Compound, Space group, Case, expt., Theory, Result
alpha-manganese molybdate, -, -, volume = 14.23 Å³/atom (diffraction), r²SCAN+D4, volume 14.0 A^3/atom
o-terbium manganite, -, -, "a = 5.3, b = 5.853, c = 7.399 Å (orthorhombic perovskite, single crystal, Pbnm setting, single-crystal X-ray diffraction, on the paper's own axes)", rev-vdW-DF2, cell parameter a 5.864 angstrom; unit-cell parameter b 7.349 angstrom; lattice parameter c 5.246 angstrom
spinel cadmium chromite, -, -, volume = 11.34 Å³/atom (diffraction), LDA, volume 10.8 A^3/atom
ZrIrSn, P-62c, -, -, vdW-DF2, ΔHf -0.59 eV/atom
fluorite cadmium fluoride, -, -, "Debye temperature = 337 K (fluorite, from elastic constants)", r²SCAN0, characteristic Debye temperature Θ 342 K
GdAlO3 perovskite, Pnma, -, "bulk modulus = 203 GPa (perovskite, isotropic aggregate)", B3LYP, bulk modulus B0 193 GPa
Ni2Si, Pnma, -, "formation enthalpy = -132 kJ/mol (anti-PbCl2 type, low-temperature form, 298 K)", "BEEF-vdW, with its ensemble's spread", ΔHf -0.52 eV/atom
FePS₃ (iron phosphorus trisulfide), "C2/m, no. 12", geometry optimized at the r²SCAN+rVV10 level, -, LC-ωPBE, computed E_gap 7.71 eV
siderite (iron carbonate), "R3̄c, no. 167", -, volume = 9.76 Å³/atom (diffraction), optB86b-vdW, volume 9.6 A^3/atom
ZnMn₂O₄ (zinc manganite), "I4₁/amd, no. 141", -, -, SCAN, spin magnetic moment of Mn 3.20 μ_B
cubic GaV₄S₈, -, -, -, PBE, ΔHf -0.93 eV/atom
NaIn(TeO₃)₂, "Pbca, no. 61", -, -, "HSE06, corrected for spin-orbit coupling", computed E_gap 4.35 eV